r2SCAN+U run on Fe3O2(O2)3 (R-3m, #166) finished: volume = 10.8 Å3/atom
r2SCAN+rVV10 run on TmPO4 (I41/amd), (100) surface finished: surface energy σ = 1.01 J m⁻²
r2SCAN run on InSn4Bi (C2/m, #12), (10-1) facet (remark: perhaps lowered by a distortion) finished: surface energy σ = 0.23 J m⁻²
DD-RSH-CAM with spin-orbit coupling run on BiO2 (C2/c, #15) finished: theoretical lowest direct band-to-band transition energy minus band gap in DD-RSH-CAM = 0.02 eV
HSE06 run on CuAs2O6 (C2/m) finished: highest zone-centre vibrational wavenumber from HSE06, excluding the LO shift = 776 1/cm, Raman scattering efficiency of the strongest peak above 50 cm⁻¹ (HSE06) = 156.5 10⁻⁹ per cm and steradian, HSE06 Raman efficiency summed over all non-longitudinal modes above 50 cm⁻¹ = 376.7 10⁻⁹ per cm and steradian, area of the most intense Raman band as a percentage of the total spectral area (HSE06) = 42 %, ω of the strongest Raman mode in HSE06 = 758 1/cm
r2SCAN+rVV10 run on Sr2ZrSe4 (Pbam) finished: E_f = -2.00 eV atom⁻¹
r2SCAN+rVV10 run on TiRuSi (Pnma, #62) finished: E_f = -0.87 eV atom⁻¹
r2SCAN run on TlSe-type TlInS2 finished: volume = 26.1 Å3/atom [experiment: TlInS2 (P63/mmc): volume 23.63 Å³/atom (diffraction)]
r2SCAN run on Y6CN2 (C2/m, #12), (131) facet finished: surface energy σ = 1.01 J m⁻²
r2SCAN+rVV10 run on SiAsSe (P-1, #2) finished: net magnetization = 0.00 Bohr magnetons per atom
HSE06+D3 run on LiPbI3 (Cmc21) finished: highest zone-centre vibrational wavenumber from HSE06, excluding the LO shift = 329 1/cm, fraction of the total IR intensity in the strongest line (HSE06) = 30 %, maximum IR mode intensity calculated with HSE06 = 237 km/mol per formula unit, HSE06 total integrated infrared absorption intensity per unit volume = 4.26 km/mol per Å³, ν (strongest IR line, HSE06) = 326 1/cm
Boltzmann equation in the hybrid HSE06, with Zn's mass set to 112.4 run on Zn4SeS3 (R3m), temperature: 300, mass of: Zn, mass: 112.4 finished: average lattice thermal conductivity at 300 K from the Boltzmann transport equation (HSE06, mass of one element changed) = 20.27 W/(m K), κL along the highest-κL direction with one element's mass modified (BTE, HSE06, 300 K) = 20.91 W/(m K), smallest eigenvalue of κ_lat (HSE06, phonon BTE, T = 300 K, one element's mass altered) = 18.98 W/(m K), κph along the most conductive direction divided by κph along the least conductive at 300 K (Peierls–Boltzmann equation, HSE06, one element's mass artificially changed) = 1.10, directionally averaged lattice thermal conductivity of the isotopically pure crystal at 300 K from the Boltzmann transport equation using HSE06, with an altered atomic mass for one element = 21.58 W/(m K), mean frequency-normalised phonon broadening at 300 K from HSE06 Boltzmann transport with one element's atomic mass artificially changed = 1.10 %
r2SCAN run on Ti2AlN (P6_3/mmc, #194) finished: volume = 13.1 Å3/atom
r2SCAN+rVV10 run on LiGe3SbTe5 (R3m, #160) finished: theoretical band gap = 0.79 eV
PBEsol run on YHf3N4 (R-3m, #166), (01-15) facet finished: surface energy σ = 1.96 J m⁻²
r2SCAN run on ScHf3 (Cmcm, #63), (131) facet finished: surface energy σ = 2.05 J m⁻²